Computed values

* trigonal Ti$_3$S$_2$Se$_4$ (P-3m1, No. 164): DFT (r2SCAN) DOS within ~0.2 eV of E$_F$ 0.230 states/eV per atom
* gamma'-MoC (P63/mmc): DFT (PBEsol) (remark: without LO-TO splitting) maximum zone-center phonon frequency (no LO-TO splitting) 713 cm^-1
* trigonal MoSi$_5$Ge$_6$ (P3m1, No. 156): DFT (r2SCAN) ρ 4.322 g/cm³, nearest-neighbor distance averaged over all atoms 2.401 Å, unit-cell parameter a 3.882 Å, lattice parameter c 19.79 Å, ⟨d$_{NN}$⟩ (Ge site, 4-fold coordination) 2.411 Å
* trigonal Nb$_2$C (diniobium carbide) (P-3m1, No. 164): hybrid DFT (HSE06) atomic volume 13.9 Å³/atom
* Sr2MgZn (P4/mmm): DFT (r2SCAN) DOS within ~0.2 eV of E$_F$ 0.754 states/eV per atom, ⟨v$_F$⟩ 4.556 10⁵ m/s
* HfZr2TiO8 (I-42m), +1% biaxial strain in the (001) plane: DFT (PBEsol) atomic volume 11.0 Å³/atom
* TaWN2 (Cmc21): DFT (PBEsol) K$_0$ 384 GPa
* wurtzite cadmium telluride (P6$_3$mc, No. 186), 4 GPa: DFT (PBEsol) (remark: doubtful: two programs disagree under PBEsol) average lattice thermal conductivity at 300 K 1.559 W/m·K, κ$_{ph}$(300 K) perpendicular to the c axis 1.457 W/m·K, c-axis component of the lattice thermal conductivity tensor at 300 K 1.763 W/m·K, isotropic average of the lattice thermal conductivity tensor at 300 K in the absence of isotopic disorder 1.567 W/m·K [lab value: CdTe (F-43m) at ambient pressure: thermal conductivity 7.5 W/(m K) (300 K), thermal conductivity 0.06 W/(cm K) (300 K)]